First-principles data

Zr2IrCo3 (R-3m) by HSE06 -> formation energy -0.07 eV per atom
monoclinic Al2NP (#8), -1% strain applied along the [100] axis by HSE06 -> calculated smallest direct gap 1.001 eV
tetragonal Ba4CaTe5 (#139), (110)-plane biaxial strain: +0.8% by r²SCAN -> calculated band gap 1.92 eV
tetragonal IrWO4 (#109) by TM (remark: doubtful) -> volume 11.2 Å³ per atom
VPb2I6 (C2/m) by r2SCAN+rVV10 -> formation energy -1.02 eV per atom
orthorhombic Mg2NiGa3 (#25) by PET-OMat-S (machine-learned potential) -> formation energy -0.19 eV per atom
tetragonal Na2InGaSe4 (#82), at a pressure of 0.5 GPa by HSE06 (remark: without LO-TO splitting) -> highest zone-center phonon 252 cm⁻¹
trigonal AgCuF6 (#149), +3.6% [11-20]/[1-100] shear strain by r2SCAN+D4 -> magnetic moment 0.00 μB per atom
orthorhombic Ag2TiSe3 (#44) by MACE-MPA-0 (machine-learned potential) -> volume 27.3 Å³ per atom
trigonal Ba2Ni3 (#164) by PBEsol -> density of states within about 0.4 eV of the Fermi level 1.099 states/eV per atom
MgPd5Te (P4/mmm) by PET-OMat-S (machine-learned potential) -> bulk modulus 120 GPa
tetragonal Ti2PtIn (#123) by PBEsol -> calculated band gap 0.00 eV
orthorhombic HfTi2N2 (#71), at a pressure of 2.5 GPa by HSE06 (remark: without LO-TO splitting) -> highest zone-center phonon 640 cm⁻¹
triclinic KGe2H3O5 (#1) by DD-RSH-CAM -> calculated band gap 5.60 eV
tetragonal Cs2KOBr (#123) by MN12-SX (remark: doubtful: the run may have ended in a false, metastable or unconverged electronic or spin state) -> calculated band gap 0.78 eV
rhombohedral SrCu4As2 (#166) by r2SCAN+SOC -> density of states within about 0.2 eV of the Fermi level 0.202 states/eV per atom
tetragonal Ti2PdAu3 (#99) by PBEsol -> density of states within about 0.2 eV of the Fermi level 0.585 states/eV per atom, shear modulus (Hill average) 52.69 GPa, Young's modulus (Hill average) 144.2 GPa, elastic constant C11 205.5 GPa, elastic constant C12 188.7 GPa, elastic constant C13 136.8 GPa
tetragonal LiAgB2O4 (#82) by DD-r2SCANH -> calculated band gap 5.97 eV
tetragonal MnCuZn6 (#123), biaxially strained by +2% in the (001) plane, cell otherwise fixed by HSE06 -> density of states within about 0.2 eV of the Fermi level 0.231 states/eV per atom, spin polarisation near the Fermi level -10.61 %, largest spin moment on one atom 4.278 μB, energy relative to the unstrained cell 6.239 meV/atom, mean in-plane stress, positive in tension 3.199 GPa
cubic Cs2AuPbF6 (#225) by TM -> density of states within about 0.2 eV of the Fermi level 0.175 states/eV per atom
TiZrTaSe6 (P3m1) by vdW-DF3-opt2 -> density of states within about 0.2 eV of the Fermi level 0.402 states/eV per atom
orthorhombic boron trisulfide (B2S3) (#36) by r2SCAN+D3(BJ) (remark: without LO-TO splitting) -> highest zone-center phonon 726 cm⁻¹
HfV3Ga2N2 (P3m1) by PBEsol+DMFT -> largest lasting moment of a d shell in the paramagnet 0.507 μB, largest instantaneous moment of a d shell 1.894 μB, mass enhancement of the quasiparticles 1.389
trigonal Zn4SSeTe2 (#156) by Stillinger-Weber (force field) -> bulk modulus 86 GPa
SrAg2GaGe (I4mm) by r²SCAN (remark: without LO-TO splitting) -> highest zone-center phonon 208 cm⁻¹
rhombohedral PdAuO2 (#166) by r²SCAN -> density of states within about 0.2 eV of the Fermi level 0.589 states/eV per atom, mean Fermi velocity 3.843 10⁵ m/s, Drude plasma energy (mean over directions) 4.525 eV, Drude plasma energy (in the basal plane) 5.078 eV, Drude plasma energy (along c) 3.138 eV, resistivity times mean free path, ρλ (mean over directions) 11.81 10⁻¹⁶ Ω m²
tetragonal sodium aluminum dioxide (NaAlO2) (#122) by r²SCAN -> lowest optical phonon at the zone centre (negative if imaginary) 144.9 cm⁻¹
CsCl-type IrAl by r²SCAN -> lattice constant a 2.993 Å, density 13.58 g/cm³, mean distance to the nearest neighbour 2.592 Å, shortest distance from Al to its first shell of neighbours 2.592 Å, longest distance from Al to its first shell of neighbours 2.592 Å; vs experiment: a = 2.983 Å (powder), density 13.709 g/cm³ (X-ray)
fluorite-type copper dialuminide by r2SCAN+SOC -> volume 15.7 Å³ per atom; vs experiment: CuAl2 (I4/mcm): volume 14.96 Å³/atom (diffraction)
rhombohedral Mg2CdZn2O5 (#160) by PBEsol (remark: doubtful) -> mean electronic relative permittivity 4.548, mean lattice thermal conductivity at 300 K 15.94 W/(m K), lattice thermal conductivity across the c axis at 300 K 21.17 W/(m K), lattice thermal conductivity along the c axis at 300 K 5.474 W/(m K), mean lattice thermal conductivity at 300 K with a single isotope of each element 16.86 W/(m K), long-wavelength refractive index (mean over directions) 2.133
hexagonal Mo2GaC (#187) by PBEsol+DMFT -> largest lasting moment of a d shell in the paramagnet 0.126 μB, largest instantaneous moment of a d shell 1.752 μB, mass enhancement of the quasiparticles 1.129
orthorhombic Ga2AlSb3 (#21) by PBEsol (remark: without LO-TO splitting) -> highest zone-center phonon 316 cm⁻¹